{"formula": "ordered Hg0.4Cd0.4Zn0.2Te", "sg": "I-4m2", "xc": "r2SCAN+rVV10", "formation energy from the elements [eV per atom]": -0.37}
{"formula": "BaAg2SiTe4", "sg": "I-42m", "xc": "r2SCAN+rVV10", "formation energy from the elements [eV per atom]": -0.61}
{"formula": "Y3Cu2", "sg": "P4/mbm", "xc": "r2SCAN", "formation energy from the elements [eV per atom]": -0.12}
{"formula": "SrMgH4", "sg": "Cmc21", "xc": "r2SCAN", "formation energy from the elements [eV per atom]": -0.49}
{"formula": "Tb2C2Te", "sg": "C2/c", "xc": "r2SCAN", "formation energy from the elements [eV per atom]": -0.94}
{"formula": "potassium hydride", "sg": "Fm-3m", "xc": "r2SCAN", "formation energy from the elements [eV per atom]": -0.29, "experiment": "formation enthalpy -57.74 kJ/mol, or -0.2992 eV/atom (powder, 298.15 K, National Bureau of Standards evaluation of thermochemical measurements)"}
{"formula": "La2Mn3Cu9Sb7", "sg": "P-6", "xc": "r2SCAN", "formation energy from the elements [eV per atom]": -0.31}
{"formula": "Zn5In2Te8", "sg": "I-4m2", "xc": "r2SCAN+rVV10", "formation energy from the elements [eV per atom]": -0.49}
{"formula": "Y2Ni2In", "sg": "P4/mbm", "xc": "r2SCAN+rVV10", "formation energy from the elements [eV per atom]": -0.50}
{"formula": "V2Mo2O11", "sg": "C2/m", "xc": "r2SCAN+U", "formation energy from the elements [eV per atom]": -2.05}
{"formula": "calcium magnesium silicide", "sg": "Pnma", "xc": "r2SCAN", "formation energy from the elements [eV per atom]": -0.50}
{"formula": "LaCo2AsN", "sg": "Cmcm", "xc": "r2SCAN", "formation energy from the elements [eV per atom]": -0.74}
{"formula": "KZnSb", "sg": "P-6m2", "xc": "r2SCAN", "formation energy from the elements [eV per atom]": -0.51}
{"formula": "CrNi3Sb4", "sg": "P-3m1", "xc": "r2SCAN", "formation energy from the elements [eV per atom]": -0.21}
{"formula": "Gd2CdSe4", "sg": "Fd-3m", "xc": "r2SCAN+rVV10", "formation energy from the elements [eV per atom]": -1.72}
{"formula": "barium zinc oxysulfide", "sg": "Cmcm", "xc": "r2SCAN+rVV10", "formation energy from the elements [eV per atom]": -2.10}